DFT results

When 1T-TiTe2 in P-3m1, no. 164 (+1% [11-20] uniaxial strain, lateral dimensions fixed) is calculated with HISS, the calculated band gap is 0.0 eV. As measured, unstrained TiTe2 (P-3m1) has a band gap of 0 eV (metallic, no gap).
We ran HSE06 on Al5Ga2Sb7 in R3m, no. 160 and found that its calculated band gap is 1.3 eV.
When PtSeO4 in Cmcm, no. 63 is calculated with TASK, the calculated band gap is 0.5 eV.
We ran HSE06 on B2 MoTa and found that its calculated band gap is 0.0 eV.
We ran r²SCAN on Ag3TeSe4 in Cmmm (+0.5% uniaxial strain along [001]) and found that its calculated band gap is 0.0 eV.
When IrCoV2Si2 in P-4m2, no. 115 ([110] axis strained uniaxially by -1%) is calculated with B1WC, the calculated band gap is 1.0 eV.
We ran optB86b-vdW on Ga4Fe5Mn in P4/mmm, no. 123 and found that its calculated band gap is 0.0 eV.
When C28H16S2 in P21/c, no. 14 is calculated with HSE06+D3(BJ), the calculated band gap is 2.6 eV.
We ran PBEsol on Sn2NiZr6 in P-62m, no. 189 and found that its calculated band gap is 0.0 eV.
We ran r²SCAN on Sn4Ti6Zr in R-3m, no. 166 (ε_biax = -1% in the (0001) plane) and found that its calculated band gap is 0.0 eV.
We ran PBEsol on SrFeBi2O6 in R3 and found that its calculated band gap is 0.0 eV.
When IrLaMgGe2 in F222, no. 22 (ordered, space group I-4m2) is calculated with r2SCAN+SOC, the calculated band gap is 0.0 eV.